{"compound": "Co5PtCu", "space_group": "I4mm", "system": "+1.5% shear strain between [110] and [001]", "method": "r²SCAN", "mean density of states in a window of roughly ±0.2 eV centred on EF [states/eV per atom]": 0.674, "electron spin polarization in an energy window around EF [%]": -58.22, "maximum atom-resolved spin moment [Bohr magnetons]": 2.060, "energy difference ΔE with respect to the unstrained lattice [meV/atom]": 1.112, "τ_shear [GPa]": 2.022}
{"compound": "Sr₅Bi₂OTe", "space_group": "P4/mmm", "method": "r²SCAN", "calculated minimum direct band gap [eV]": 1.178}
{"compound": "C₂H₅N₇O₄", "space_group": "P2₁/c", "system": "external pressure of 0.5 GPa", "method": "r2SCAN+D3(BJ)", "atomic volume [Å3/atom]": 8.9, "expt.": "C2H5N7O4 (P21/c) at ambient pressure: volume 9.37 Å³/atom (153 K, diffraction)"}
{"compound": "MgVF₆", "space_group": "P4/mmm", "system": "P4/mmm configuration, 33% heteroatomic pairs", "method": "PBEsol", "atomic volume [Å3/atom]": 14.4}